HISS run on scrutinyite-type SnO2, B atom occupying a Sn lattice site (B_{Sn}), 1 out of 8 finished: calculated widest gap near the Fermi level = 3.452 eV, calculated gap between filled and empty levels = 3.452 eV, net spin moment of the cell = 1 μB, largest spin moment on one atom = 0.827 μB [experiment: SnO2 (Pbcn): band gap 3.74 eV (film, optical transmission)]
RS-DDH run on tetragonal GdVO4 (space group I4_1/amd), Ag atom occupying a vanadium lattice site (Ag_{V}), 1 out of 6 (remark: doubtful) finished: calculated widest gap near the Fermi level = 2.041 eV
PBEsol run on tetragonal Tl2ZnSiTe4 (space group I-42m), neutral Te vacancy (V_{Te}), simulation box of 32 atoms finished: calculated widest gap near the Fermi level = 0.333 eV, calculated gap between filled and empty levels = 0.333 eV
LDA run on NaHCN2 (space group Pbcm), P substituting for N (4-fold site), 12.5% P finished: calculated widest gap near the Fermi level = 2.729 eV, calculated gap between filled and empty levels = 2.729 eV
HSE06 run on CuF3, ultrathin sheet finished: calculated widest gap near the Fermi level = 3.781 eV, largest spin moment on one atom = 1.284 μB
M11 run on monoclinic Sc2HfSiO7 (space group Cm), Se atom occupying an O lattice site (Se_{O}) (site 3 of 5), Se doping level: 14.3% finished: calculated widest gap near the Fermi level = 9.653 eV, calculated gap between filled and empty levels = 9.653 eV
r2SCAN+D3(BJ)-ATM run on Cd2HgSSe2 (space group P3m1) finished: calculated widest gap near the Fermi level = 0.407 eV, calculated gap between filled and empty levels = 0.407 eV
DD-RSH-CAM run on rhombohedral Al6BP7 (space group R3m) finished: calculated widest gap near the Fermi level = 1.998 eV, calculated gap between filled and empty levels = 1.998 eV
HSE06 run on monoclinic NaLiZnO2 (space group C2/m), Mg atom occupying a Li lattice site (Mg_{Li}), 1 out of 6 finished: calculated widest gap near the Fermi level = 2.736 eV, calculated gap between filled and empty levels = 0.000 eV
HSE06 run on chalcopyrite-type ZnSiP2 finished: calculated widest gap near the Fermi level = 2.003 eV, calculated gap between filled and empty levels = 2.003 eV [experiment: band gap 2.15 eV (chalcopyrite, single crystal, 77 K, pseudodirect, lowest of three valence bands, polarized optical absorption)]
vdW-DF-cx run on α-Sb2Te3, Cu atom occupying a Sb lattice site (Cu_{Sb}), Cu doping level: 12.5% finished: calculated widest gap near the Fermi level = 0.456 eV, calculated gap between filled and empty levels = 0.000 eV [experiment: undoped Sb2Te3 (rhombohedral, R-3m): band gap 0.3 eV]
HSE06 run on CuHfNS (space group R-3m) finished: calculated widest gap near the Fermi level = 1.867 eV, calculated gap between filled and empty levels = 1.867 eV
HSE06 run on rhombohedral RbYIn2Cl6 (space group R3) finished: calculated widest gap near the Fermi level = 4.313 eV, calculated gap between filled and empty levels = 4.313 eV
r2SCAN0 run on tetragonal BaLaNiRuO6 (space group I-4), Ga atom occupying a Ru lattice site (Ga_{Ru}), 1 out of 4 (remark: doubtful: the cell isn't fully relaxed) finished: calculated widest gap near the Fermi level = 1.774 eV, calculated gap between filled and empty levels = 1.774 eV, net spin moment of the cell = 15 μB, largest spin moment on one atom = 1.901 μB
HSE06 run on tetragonal AgAlSnTe4 (space group I-4), Si atom occupying an Al lattice site (Si_{Al}), 1 out of 5 finished: calculated widest gap near the Fermi level = 1.134 eV, calculated gap between filled and empty levels = 0.000 eV
HSE06 run on BaCoTaO5 (space group C2/c), neutral H interstitial, 32-atom cell finished: calculated widest gap near the Fermi level = 2.276 eV, calculated gap between filled and empty levels = 2.276 eV, net spin moment of the cell = 15 μB, largest spin moment on one atom = 2.999 μB
LDA run on Sr2ScNbO6 (space group C2/m), Cl substituting for O (5-fold site), 1 in 24 finished: calculated widest gap near the Fermi level = 2.880 eV, calculated gap between filled and empty levels = 0.000 eV
HSE06 run on CsZn4P2As (space group P4/mmm), neutral P vacancy, 32-atom cell (remark: doubtful) finished: calculated widest gap near the Fermi level = 0.499 eV, net spin moment of the cell = 1 μB
B3LYP run on monoclinic La2ScAlO6 (space group P2_1/c) finished: calculated widest gap near the Fermi level = 6.345 eV, calculated gap between filled and empty levels = 6.345 eV
HSE06 run on trigonal CsMnO6At (space group P312), neutral interstitial O (O_{i}), simulation box of 27 atoms (remark: doubtful) finished: calculated widest gap near the Fermi level = 2.077 eV
r²SCAN run on triclinic BiTaO4 (space group P-1), As atom occupying a Bi lattice site (As_{Bi}) (site 1 of 2), 1 out of 4 finished: calculated widest gap near the Fermi level = 3.334 eV, calculated gap between filled and empty levels = 3.334 eV [experiment: undoped BiTaO4 (P-1): band gap 3.06 eV (powder, UV-vis diffuse reflectance)]
HSE06 run on monoclinic ordered GaAs0.5Sb0.5 (space group Cm), Be atom occupying a Ga lattice site (Be_{Ga}) (site 8 of 8), 1 out of 24 finished: calculated widest gap near the Fermi level = 0.708 eV, calculated gap between filled and empty levels = 0.000 eV [experiment: undoped GaAs0.5Sb0.5 (alloy, F-43m): band gap 0.81 eV]
r²SCAN run on monoclinic Zn2V3O8 (space group C2/m) finished: calculated widest gap near the Fermi level = 0.645 eV, calculated gap between filled and empty levels = 0.000 eV
DD-r2SCANH run on orthorhombic K2PdO2 (space group Cmc2_1) finished: calculated widest gap near the Fermi level = 4.337 eV, calculated gap between filled and empty levels = 4.337 eV
HSE06 run on BaSiF6 (space group Fm-3m), neutral Ba vacancy, 32-atom cell finished: calculated widest gap near the Fermi level = 7.383 eV, calculated gap between filled and empty levels = 1.094 eV, net spin moment of the cell = 2 μB, largest spin moment on one atom = 0.204 μB
HSE06 run on trigonal Mg2Cd3HgTe6 (space group P3m1) finished: calculated widest gap near the Fermi level = 1.283 eV, calculated gap between filled and empty levels = 1.283 eV
HISS run on TiGa6AlAs8 (space group P1), far pair (remark: doubtful) finished: calculated widest gap near the Fermi level = 0.502 eV
PBEsol run on tetragonal Rb2NaScBr6 (space group I4/m), neutral interstitial H (H_{i}), simulation box of 30 atoms finished: calculated widest gap near the Fermi level = 1.601 eV, calculated gap between filled and empty levels = 1.601 eV
WC run on cinnabar-type HgTe finished: calculated widest gap near the Fermi level = 0.688 eV, calculated gap between filled and empty levels = 0.688 eV [experiment: HgTe (zincblende, F-43m): band gap 0.0 eV (298 K, zero-gap, direct)]
HSE06 run on orthorhombic Cs4AuH3 (space group Pmmm), Ag atom occupying an Au lattice site (Ag_{Au}), 1 out of 4 finished: calculated widest gap near the Fermi level = 1.934 eV, calculated gap between filled and empty levels = 1.934 eV
r²SCAN run on orthorhombic NaLaC2O6 (space group Pmc2_1), Ge atom occupying a C lattice site (Ge_{C}) (site 1 of 2), 1 out of 8 finished: calculated widest gap near the Fermi level = 4.572 eV, calculated gap between filled and empty levels = 4.572 eV
LDA+U run on monoclinic SrCuNiF6 (space group C2) finished: calculated widest gap near the Fermi level = 2.019 eV, calculated gap between filled and empty levels = 1.924 eV